Simulation summary

Q: What does SevenNet-l3i5+D3(BJ) (machine-learned potential) give for Hf1 O6 Sr2 Ti1 (I4/m) (under biaxial strain of -0.5% in the (001) plane)?
A: The volume per atom is 13 A^3/atom.

Task: estimate the GGA-PBE result for Sn1 Te1 (Fm$\bar{3}$m) (lattice fixed to that of GeTe) (remark: doubtful).
Answer: DOS within ~0.2 eV of E$_F$ 0.100 states/eV per atom

Q: What does HSE give for Pb1 Se1 Sn1 Te1 (P2$_1$/m) (under biaxial strain of +2.4% in the (100) plane) (remark: doubtful: the step to a band edge, which was taken from another method's bands, may not hold here)?
A: The calculated band gap E$_g$ is 0.4 eV.

Q: What does GGA-PBEsol give for CsRbPb2Br6 (P4/mmm)?
A: The ΔH$_f$ is -1.4 eV/atom.

Task: estimate the MACE-MPA-0 (machine-learned potential) result for Sc2GaAl3N6 (Cm) (-0.5% uniaxial strain along [100]).
Answer: energy relative to the unstrained structure 0.159 meV atom⁻¹ and uniaxial stress (tension positive) -1.058 GPa

Task: estimate the PET-OMat-S (machine-learned potential) result for Cu1 Ga1 O8 W2 (P2).
Answer: volume per atom 11 A^3/atom

Task: estimate the GGA-PBE result for Mo1 O6 Sr2 Zn1 (Fm$\bar{3}$m) (biaxially strained by -3% in the (110) plane, cell otherwise fixed) (remark: doubtful).
Answer: hole eff. mass (directional harmonic avg.) 0.680 m_e and energy relative to the unstrained structure 25.70 meV atom⁻¹

Q: What does GGA-PBEsol give for Ge1 Mg2 N4 Si1 (Pc) (+4.5% shear deformation between [100] and [010])?
A: The electron band mass is 0.30 m_e.

Task: estimate the PET-OMAD-S (machine-learned potential) result for ordered In$_{0.25}$Ga$_{0.75}$Sb (R3m).
Answer: elastic constant C$_{44}$ 20.40 GPa, Poisson's ratio (Voigt–Reuss–Hill average) 0.281, empirically estimated Vickers hardness 3.549 GPa, polycrystalline longitudinal sound velocity 3.706 km s⁻¹, shear sound speed (polycrystalline) 2.047 km s⁻¹ and Debye temperature from elastic wave velocities 218.5 K

Task: estimate the RPBE result for Ni1 Ti2 (Fm$\bar{3}$m).
Answer: lowest optical-branch frequency at the BZ center (negative for an imaginary mode) 215.6 cm^-1

Q: What does HSE06@PBE give for a sheet of WMoSe4 (-2.4% biaxial strain in its plane) (remark: doubtful: the step to a band edge, which was taken from another method's bands, may not hold here)?
A: The calculated minimum direct energy gap is 2.006 eV.

Task: estimate the SCAN result for K1 O4 Sc1 Si1 (P6$_3$) (lattice fixed to that of KAlSiO$_4$).
Answer: hole eff. mass (directional harmonic avg.) 2.945 m_e

Q: What does GGA-PBE give for C1 Ni2 P2 Y1 (I4/mmm)?
A: The calculated band gap E$_g$ is 0.0 eV.

In experiments on CdS (F-43m), the highest zone-centre phonon is 246 cm⁻¹ (film, 4.1 nm, 100 K, in situ resonant Raman).
Q: What does revPBE+D3 give for zinc-blende CdS (F-43m) (+1.5% uniaxial strain along [111], other dimensions held) (remark: without LO-TO splitting)?
A: The top zone-centre optical mode is 242 cm^-1.

Q: What does GGA-PBEsol give for Hg4 Se1 Sn1 Te4 (R3m)?
A: The volume per atom is 27 A^3/atom.

Q: What does PET-OMAD-S (machine-learned potential) give for rock salt ScS?
A: The polycrystalline longitudinal sound velocity is 6.976 km s⁻¹, the shear sound speed (polycrystalline) is 3.941 km s⁻¹ and the Debye temperature from elastic wave velocities is 507.3 K.

As measured, Fe3N (P6322) has a saturation moment per atom of 1.49 μB (ε, 298 K).
Task: estimate the GGA-PBE result for ε-Fe$_3$N.
Answer: magnetization M 1.5 μ_B/atom

Task: estimate the revTPSS result for Bi2 La1 (Cmce) (remark: doubtful).
Answer: DOS within ~0.4 eV of E$_F$ 0.439 states/eV per atom

Task: estimate the r²SCAN result for Ge1 Pd1 Pt1 Si1 (Pmc2$_1$) (uniaxial [001] strain of +1.6%).
Answer: maximum first-shell Pt–neighbour separation r$_{max}$ 2.956 Å and average lateral strain -0.519 %

Q: What does PBE+D3(BJ) give for zinc blende AlN (remark: doubtful)?
A: The hole eff. mass (directional harmonic avg.) is 0.664 m_e.

Task: estimate the GGA-PBE result for Co2ZrSi6 (P-3m1) (-1% biaxial strain in the (11-20) plane).
Answer: ε$_⊥$ (normal to the (11$\bar{2}$0) plane) 0.920 %

Q: What does r²SCAN give for Cs1 Pt3 Rb1 S4 (Cmmm)?
A: The ΔH$_f$ is -0.9 eV/atom.

Task: estimate the GGA-PBEsol result for Al1 Ir1 Ru1 Ti1 (P4mm) (uniaxially strained by +2% along [110], zero transverse strain).
Answer: energy relative to the unstrained structure 5.871 meV atom⁻¹ and uniaxial stress (tension positive) 7.517 GPa

Task: estimate the SevenNet-l3i5 (machine-learned potential) result for Hf1 N1 Zr1 (Cmmm) (under biaxial strain of -1.2% in the (100) plane).
Answer: volume per atom 16 A^3/atom